Computed values

beta-brass (ZnCu) (space group #221), (110) biaxial strain, ε = -2.4% by DFT (r2SCAN) => volume 12.1 Å³ per atom; vs experiment: unstrained ZnCu (Pm-3m): volume 12.77 Å³/atom (diffraction)
ZrTiS4 (space group P-6m2) by PBE+D3(BJ) => volume 20.0 Å³ per atom
orthorhombic Co$_2$Si by DFT (LDA) => density of states within about 0.4 eV of the Fermi level 1.004 states/eV per atom, spin polarisation near the Fermi level -4.50 %, largest spin moment on one atom 0.209 μB
hexagonal GaV$_2$N (space group #194), +2% [0001] uniaxial strain by CHGNet 0.3.0 (machine-learned potential) => volume 11.8 Å³ per atom
trigonal AlGaN$_2$ (space group #156), +2% [1-100] uniaxial strain by DFT (PBE) => mean transverse strain -0.457 %
orthorhombic SnTiBa$_2$O$_6$ (space group #25) by DFT (PBE) => longest distance from Ba to its first shell of neighbours 2.991 Å
tetragonal Sn$_2$TeS (space group #123) by PET-OMat-S (machine-learned potential) => bulk modulus 46 GPa
rhombohedral Mn$_2$BiPO$_6$ (space group #160) by DFT (PBE) => calculated band gap 0.00 eV
B2 AgMg by DFT (r2SCAN) => volume 18.0 Å³ per atom; vs experiment: volume 16.85 Å³/atom (diffraction)
hexagonal GaP by DFT (r2SCAN) => hole mass (harmonic mean over directions) 0.284 m_e; vs experiment: GaP (cubic, F-43m): hole mass 0.6 m_e
triclinic CoRu$_2$Sr$_3$O$_9$ (space group #2) by PBE+U => volume 12.8 Å³ per atom
Zn2SeTe (space group P3m1), -2.4% uniaxial strain along [0001] by PBE+D3(BJ) => electron effective mass 0.11 electron masses
trigonal MoWSe$_2$Te$_2$ (space group #156), (0001) biaxial strain, ε = +1% by optB88-vdW => volume 24.8 Å³ per atom
rhombohedral Hg$_4$CdS$_4$Te (space group #160) by Stillinger-Weber (force field) => volume 26.5 Å³ per atom
rhombohedral ZrSrN$_2$ (space group #166) by DFT (PBE) => volume 14.7 Å³ per atom
hexagonal MoTiN$_2$ (space group #187) by DFT (PBE) => density of states within about 0.2 eV of the Fermi level 0.446 states/eV per atom, mean Fermi velocity 4.178 10⁵ m/s
BaCuTeF (space group P4/nmm) by DFT (LDA) (remark: doubtful) => static dielectric constant 13.3
hexagonal diamond Si (space group #194) by DFT (PBEsol) => lattice constant a 3.824 Å, lattice constant c 6.323 Å, density 2.330 g/cm³, mean distance to the nearest neighbour 2.347 Å, shortest distance from Si to its first shell of neighbours 2.347 Å, longest distance from Si to its first shell of neighbours 2.365 Å; vs experiment: a = 3.8, c = 6.28 Å (δ, hP4, metastable, decompressed from β-Si); Si (amorphous): density 2.3 g/cm³ (298 K)
orthorhombic MgGeSb$_2$ (space group #33), (001) biaxial strain, ε = +0.5% by DFT (PBEsol) => electron effective mass 0.04 electron masses
tetragonal Zr$_2$CO (space group #123) by MACE-MPA-0 (machine-learned potential) => volume 12.6 Å³ per atom
rhombohedral Al$_3$In$_2$P$_2$As$_3$ (space group #160), 4 GPa by r²SCAN+D4 => volume 22.6 Å³ per atom
orthorhombic MoWN$_2$ (space group #26) by rSCAN => density of states within about 0.2 eV of the Fermi level 0.354 states/eV per atom
CoSe, nanosheet by DFT (PBE) => density of states within about 0.2 eV of the Fermi level 0.887 states/eV per atom, spin polarisation near the Fermi level 43.69 %, largest spin moment on one atom 0.413 μB
tetragonal Ta$_2$O$_5$ (space group #139), 5 GPa by DFT (PBEsol) => lattice constant a 5.206 Å, lattice constant c 9.329 Å, density 5.805 g/cm³, mean distance to the nearest neighbour 1.881 Å, shortest distance from O to its first shell of neighbours 1.854 Å, longest distance from O to its first shell of neighbours 1.902 Å; vs experiment: Ta2O5 (phase not stated) at ambient pressure: density 8.2 g/cm³ (given as specific gravity)